Simulation summary

Sc4In3N7 (space group No. 44) by DD-r²SCANH -> theoretical width of the largest electronic gap close to EF 2.278 eV, theoretical gap between the highest occupied and lowest unoccupied levels 2.278 eV
PdSe6Br2 (space group P-1), S substituting for Br, 1 in 6 by HSE06+D3(BJ) (remark: doubtful) -> theoretical width of the largest electronic gap close to EF 0.714 eV
In6GaPAs6 (space group No. 160) by N12-SX -> theoretical width of the largest electronic gap close to EF 0.423 eV, theoretical gap between the highest occupied and lowest unoccupied levels 0.423 eV
ZrSSe (space group P2/m), neutral Zr vacancy (next to 2 S and 4 Se), 24-atom cell by r²SCAN+D3(BJ) -> theoretical width of the largest electronic gap close to EF 0.737 eV, theoretical gap between the highest occupied and lowest unoccupied levels 0.737 eV [expt.: undoped ZrSSe (alloy, P-3m1): band gap = 1.32 eV (optical absorption)]
In2TeS4 (space group No. 87), neutral Te vacancy, 28-site supercell by HSE06 hybrid DFT -> theoretical width of the largest electronic gap close to EF 2.001 eV, theoretical gap between the highest occupied and lowest unoccupied levels 0.000 eV, total spin moment per cell 2 μ_B, largest single-site spin moment (m_max) 0.508 μ_B
Ga6Al2N5P3 (space group Pm) by MS1 -> theoretical width of the largest electronic gap close to EF 0.371 eV, theoretical gap between the highest occupied and lowest unoccupied levels 0.371 eV
chalcopyrite MgSiAs2 (space group I-42d) by HSE06 hybrid DFT -> theoretical width of the largest electronic gap close to EF 1.857 eV, theoretical gap between the highest occupied and lowest unoccupied levels 1.857 eV [expt.: band gap = 1.83 eV]
magnesium orthosilicate (Mg2SiO4) (space group No. 36), Cr substitutional on Mg (4-fold site), 1 in every 12 substituted by HSE06 hybrid DFT -> theoretical width of the largest electronic gap close to EF 4.028 eV, theoretical gap between the highest occupied and lowest unoccupied levels 4.028 eV, total spin moment per cell 4 μ_B, largest single-site spin moment (m_max) 3.259 μ_B [expt.: undoped Mg2SiO4 (forsterite, Pnma): band gap = 8.7 eV (300 K, normal-incidence specular reflectance)]
W3MoSe3Te5 (space group No. 8) by r²SCAN+rVV10 -> theoretical width of the largest electronic gap close to EF 0.893 eV, theoretical gap between the highest occupied and lowest unoccupied levels 0.893 eV
thortveitite (Sc2Si2O7) (space group C2/m), As substituting for Sc, 1 in 8 by HSE06 hybrid DFT -> theoretical width of the largest electronic gap close to EF 5.356 eV, theoretical gap between the highest occupied and lowest unoccupied levels 5.356 eV
chalcopyrite magnesium silicon phosphide (space group No. 122), Ir substitutional on Mg, 1 in every 10 substituted by vdW-DF-cx (remark: doubtful: the moment doesn't fit the electron count, so bands are partly filled on this k-mesh) -> theoretical width of the largest electronic gap close to EF 0.539 eV, theoretical gap between the highest occupied and lowest unoccupied levels 0.000 eV [expt.: undoped MgSiP2 (chalcopyrite, I-42d): band gap = 2.03 eV (298 K, pseudodirect, E perpendicular to c, photoconductivity)]
ScAsO3 (space group No. 160), neutral Ne in an interstitial position, 35-site supercell by rSCAN -> theoretical width of the largest electronic gap close to EF 4.621 eV, theoretical gap between the highest occupied and lowest unoccupied levels 4.621 eV
SrTa2O6 (space group Pnma), Ba substituting for Sr, 1 in 4 by DFT (PBEsol) -> theoretical width of the largest electronic gap close to EF 3.241 eV, theoretical gap between the highest occupied and lowest unoccupied levels 3.241 eV [expt.: undoped SrTa2O6 (orthorhombic, Pnma): band gap = 4.4 eV]
CsRbTl2I4 (space group No. 10), neutral Tl vacancy (site 2 of 2), 32-site supercell by HSE06 hybrid DFT -> theoretical width of the largest electronic gap close to EF 3.478 eV, theoretical gap between the highest occupied and lowest unoccupied levels 0.000 eV, total spin moment per cell 0.999 μ_B, largest single-site spin moment (m_max) 0.101 μ_B
double perovskite strontium aluminum tantalate (space group No. 225), Ga substitutional on Al, 1 in every 4 substituted by TASK -> theoretical width of the largest electronic gap close to EF 4.821 eV, theoretical gap between the highest occupied and lowest unoccupied levels 4.821 eV
HfZrSSe3 (space group No. 164) by r²SCAN+D3(BJ) -> theoretical width of the largest electronic gap close to EF 0.609 eV, theoretical gap between the highest occupied and lowest unoccupied levels 0.609 eV
monocalcium aluminate (CaAl2O4) (space group No. 11), Re substitutional on Al (site 1 of 2), 1 in every 8 substituted by HSE06 hybrid DFT -> theoretical width of the largest electronic gap close to EF 2.529 eV, theoretical gap between the highest occupied and lowest unoccupied levels 2.306 eV, total spin moment per cell 2 μ_B, largest single-site spin moment (m_max) 1.762 μ_B
CdZnTe2 (space group C2), Sb substituting for Te (next to 2 Cd and 2 Zn), 8.33% Sb by r2SCAN meta-GGA -> theoretical width of the largest electronic gap close to EF 1.125 eV, theoretical gap between the highest occupied and lowest unoccupied levels 0.000 eV
NaZnSO4F (space group No. 15), Cl substitutional on O (site 2 of 2), 1 in every 16 substituted by DD-RSH-CAM -> theoretical width of the largest electronic gap close to EF 4.990 eV, theoretical gap between the highest occupied and lowest unoccupied levels 4.990 eV, total spin moment per cell 1 μ_B, largest single-site spin moment (m_max) 0.169 μ_B
SrGa4O7 (space group No. 15) by HSE06 hybrid DFT -> theoretical width of the largest electronic gap close to EF 4.345 eV, theoretical gap between the highest occupied and lowest unoccupied levels 4.345 eV
Al4TiGeO10 (space group No. 38) by HSE06 hybrid DFT -> theoretical width of the largest electronic gap close to EF 4.977 eV, theoretical gap between the highest occupied and lowest unoccupied levels 4.977 eV
CsGeO6I (space group No. 149) by revPBE0 -> theoretical width of the largest electronic gap close to EF 5.515 eV, theoretical gap between the highest occupied and lowest unoccupied levels 5.515 eV
Zn7SSe6 (space group No. 44), neutral S-on-Se antisite (site 2 of 3), 28-site supercell by GW (G0W0 from r²SCAN) -> theoretical width of the largest electronic gap close to EF 2.715 eV, theoretical gap between the highest occupied and lowest unoccupied levels 2.715 eV
Al4P2AsSb (space group No. 38) by PBEsol+D3(BJ) -> theoretical width of the largest electronic gap close to EF 0.397 eV, theoretical gap between the highest occupied and lowest unoccupied levels 0.397 eV
CdZn5S5Se (space group No. 146), neutral O in an interstitial position, 24-site supercell by r²SCAN+rVV10 -> theoretical width of the largest electronic gap close to EF 2.265 eV, theoretical gap between the highest occupied and lowest unoccupied levels 2.265 eV
LiH2SeI (space group Pmma), Sb substituting for Se, 1 in 8 by HSE06 hybrid DFT (remark: doubtful) -> theoretical width of the largest electronic gap close to EF 1.853 eV
InAl2N2P (space group No. 8), neutral P vacancy (next to 4 Al), 36-site supercell by HISS -> theoretical width of the largest electronic gap close to EF 0.860 eV, theoretical gap between the highest occupied and lowest unoccupied levels 0.659 eV, total spin moment per cell 1 μ_B, largest single-site spin moment (m_max) 0.113 μ_B
Rb2LiAsO4 (space group No. 36), F substitutional on O (site 3 of 3), 1 in every 24 substituted by DFT-LDA (remark: doubtful) -> theoretical width of the largest electronic gap close to EF 1.831 eV
magnesium selenate (MgSeO4) (space group No. 62), H substitutional on O (site 3 of 3), 1 in every 32 substituted by HSE06 hybrid DFT -> theoretical width of the largest electronic gap close to EF 2.475 eV, theoretical gap between the highest occupied and lowest unoccupied levels 2.475 eV, total spin moment per cell 1 μ_B, largest single-site spin moment (m_max) 0.322 μ_B
CsCdBiBr6 (space group No. 149) by HSE12 -> theoretical width of the largest electronic gap close to EF 4.712 eV, theoretical gap between the highest occupied and lowest unoccupied levels 4.712 eV
In7PAsSb5 (space group P1), neutral Sb vacancy (site 3 of 5), 28-atom cell by HSE06 hybrid DFT -> theoretical width of the largest electronic gap close to EF 0.237 eV, theoretical gap between the highest occupied and lowest unoccupied levels 0.000 eV
La4MnOS6 (space group P63mc), F substituting for O, 1 in 4 by HSE06 hybrid DFT (remark: not the ground state) -> theoretical width of the largest electronic gap close to EF 2.474 eV, theoretical gap between the highest occupied and lowest unoccupied levels 0.300 eV, total spin moment per cell 19 μ_B, largest single-site spin moment (m_max) 4.443 μ_B